Computed values

## ZnCu2SnO4 (space group P4mm), at 4.5 GPa
rev-vdW-DF2 results
lattice constant a: 3.821 Å
lattice constant c: 6.778 Å
density: 6.297 g/cm³
mean distance to the nearest neighbour: 1.990 Å
shortest distance from Cu to its first shell of neighbours: 1.932 Å
longest distance from Cu to its first shell of neighbours: 1.940 Å

## HfTiSi4 (space group F222), -1% uniaxial strain along [001]
PBE results
lattice constant a: 4.953 Å
lattice constant b: 8.477 Å
lattice constant c: 8.664 Å
density: 6.184 g/cm³
mean distance to the nearest neighbour: 2.578 Å
shortest distance from Si to its first shell of neighbours: 2.560 Å

## orthorhombic SbSBr (space group Pnma), +2% biaxial strain parallel to (010)
PBE+D3(BJ) results
lattice constant a: 8.344 Å
lattice constant b: 3.901 Å
lattice constant c: 9.919 Å
density: 4.808 g/cm³
mean distance to the nearest neighbour: 2.656 Å
shortest distance from Sb to its first shell of neighbours: 2.514 Å
experiment: SbSBr (Pnma): a = 8.178, b = 3.934, c = 9.7 Å (diffraction, on the paper's own axes); unstrained SbSBr (Pnma): density 4.94 g/cm³ (298 K, X-ray)

## trigonal NbSn2S6 (space group P-3m1), under 2 GPa
rVV10 results
lattice constant a: 3.608 Å
lattice constant c: 17.01 Å
density: 4.527 g/cm³
mean distance to the nearest neighbour: 2.567 Å
shortest distance from Nb to its first shell of neighbours: 2.539 Å
longest distance from Nb to its first shell of neighbours: 2.539 Å

## trigonal HfTi2N3 (space group P-3m1), -1.6% biaxial strain parallel to (11-20)
PBEsol results
lattice constant a: 3.032 Å
lattice constant c: 7.297 Å
density: 8.925 g/cm³
mean distance to the nearest neighbour: 2.107 Å
shortest distance from Hf to its first shell of neighbours: 2.171 Å
longest distance from Hf to its first shell of neighbours: 2.192 Å

## trigonal InGa2B3N6 (space group P3m1)
PBE results
lattice constant a: 2.958 Å
lattice constant c: 14.89 Å
density: 5.457 g/cm³
mean distance to the nearest neighbour: 1.692 Å
shortest distance from In to its first shell of neighbours: 2.047 Å
longest distance from In to its first shell of neighbours: 2.118 Å

## monoclinic TiVO4 (space group Pc), +1% [001] uniaxial strain
PBE results
lattice constant a: 5.506 Å
lattice constant b: 4.583 Å
lattice constant c: 5.511 Å
density: 4.307 g/cm³
mean distance to the nearest neighbour: 1.850 Å
shortest distance from V to its first shell of neighbours: 1.844 Å

## rhombohedral In2NBr (space group R3m), under 1 GPa
PBEsol results
lattice constant a: 3.574 Å
lattice constant c: 24.66 Å
density: 5.908 g/cm³
mean distance to the nearest neighbour: 2.514 Å